PBE gives MnCoBiSb3 [Pm] a mean nearest-neighbour (NN) distance of antimony for a coordination number of 4 of 2.706 Å and a mean nearest-neighbour (NN) distance of bismuth for a coordination number of 4 of 2.774 Å. PBE gives a neutral oxygen interstitial in scheelite hafnium germanate (24 atoms/cell) a maximum host-atom displacement Δr_max of 0.874 Å. LDA predicts that the (110) facet of body-centered cubic niobium (d_slab = 13.8 Å) has an average nearest-neighbour interatomic distance of 2.753 Å, a distance between the top and bottom atomic planes of the slab of 11.28 Å and a separation of the closest pair of atoms of 2.731 Å. PBEsol gives SiGe2N4 [P2_1/m, No. 11] a calculated width of the largest electronic gap close to EF of 2.657 eV and a calculated E_LUMO − E_HOMO of 2.657 eV. r2SCAN predicts that ordered Zn0.25Cd0.75S0.75Se0.25 [Amm2, No. 38] has an E_form of -0.83 eV atom⁻¹. PBE+rVV10L predicts that the (010) surface of AuCuSn8 [C222] (11.8 Å film) (remark: doubtful) has an electronic DOS in a window of about ±0.2 eV centered on the Fermi energy of 0.520 states/eV per atom. r2SCAN+D3(BJ) predicts that a two-dimensional crystal of C2As2Te [P-3m1, No. 164] (1-layer-thick film) has a WF of 4.80 eV. rev-vdW-DF2 gives a neutral sulfur vacancy defect (site 1 of 3) in ordered MoS0.75SeTe0.25 [P3m1, No. 156] (36-atom supercell, referenced to the pure elements) a formation energy E_f of 3.43 eV. Measurements on bulk Sr (Fm-3m) find a band gap of 0 eV (a metal, no gap). revPBE predicts that the (001) surface of Sr [Fm-3m] (15.0 Å film) has a calculated bandgap of 0.00 eV. MS2 predicts that neutral germanium on the tellurium site in a sheet of gallium germanium telluride (GaGeTe) (24 atoms/cell) (remark: doubtful) has an ionization potential of 5.04 eV. LDA predicts that the (001) facet of MnFe2Ni3 [P2/m, No. 10] (d_slab = 18.2 Å) has a net spin moment of 1.49 μB/atom. PBEsol predicts that ScZnInO4 [R3m] has a bulk modulus K of 156 GPa. PBEsol gives a neutral iron vacancy defect in BeFeNiSi [F-43m, No. 216] (32 atoms/cell) an electronic DOS in a window of about ±0.4 eV centered on the Fermi energy of 0.417 states/eV per atom. r2SCAN predicts that Th2CoAu3 [P-6m2, No. 187] (remark: doubtful: the cell and its end members may not have kept one structure) has an energy of mixing ΔE_mix (reference states: ThAu2 and ThCo2, both in space group P6/mmm) of 87.74 meV atom⁻¹. PBE predicts that Zr substituting for Ti in TiCuSb [P63/mmc] (1 in 12) has a lattice constant a of 4.530 Å, a c lattice constant of 5.825 Å, a mean distance between the dopant and its 14 nearest neighbours of 3.016 Å and a change in cell volume per atom of 0.990 %. PBEsol gives a neutral hydrogen vacancy defect (next to 2 In) in BiInH6 [P4/mmm, No. 123] (32 atoms/cell) an electronic DOS in a window of about ±0.4 eV centered on the Fermi energy of 0.110 states/eV per atom. PBE gives HfWC [P3m1, No. 156] an elastic Debye temperature θD of 390.3 K. PBE+U gives KNaNiF6 [F-43m, No. 216] a highest zone-center phonon frequency of the computed cell of 608.1 1/cm, an arithmetic mean of the Voigt and Reuss shear moduli of 15.01 GPa, a VRH Young's modulus of 38.74 GPa, a Poisson's ratio (Hill) of 0.290, a polycrystalline longitudinal elastic wave velocity vl of 4.082 km s⁻¹ and a transverse wave speed cT in a polycrystalline solid of 2.218 km s⁻¹. PBEsol gives V substituting for W in WMoO6 [P4cc] (1 in 4) (remark: doubtful: the moment doesn't fit the electron count, so bands are partly filled on this k-mesh) a total spin magnetic moment of the cell of 0.616 μ_B and a largest on-site spin moment of 0.091 μ_B. PBE0@PBE predicts that the (100) facet of ordered Ga0.5Al0.5N [P-4m2, No. 115] (d_slab = 11.0 Å) has a calculated smallest valence-to-conduction band gap at the same k-point of 4.239 eV. PBE+D3(BJ) predicts that As substituting for Se (site 3 of 3) in WMoSSe3 [P3m1] (under -2% of biaxial strain in the (0001) plane, 1 in 12) has a lattice constant a of 3.180 Å, a c lattice constant of 12.51 Å, a mean distance between the dopant and its 3 nearest neighbours of 2.547 Å and a change in cell volume per atom of -1.306 %. Experimentally, GaP0.5As0.5 (alloy, F-43m) has a band gap of 2.0 eV (300 K). r2SCAN predicts that CuPt-ordered GaP0.5As0.5 [R3m, No. 160] has a calculated width of the largest electronic gap close to EF of 0.702 eV and a calculated E_LUMO − E_HOMO of 0.702 eV. SCAN gives Hg3Sb2S2Cl8 [C2/m, No. 12] (remark: doubtful) a hole effective mass (harmonic mean over directions) of 2.451 m₀. vdW-DF-cx gives the (001) surface of TiAl2 [I41/amd] (6.1 Å film) a WF of 4.01 eV.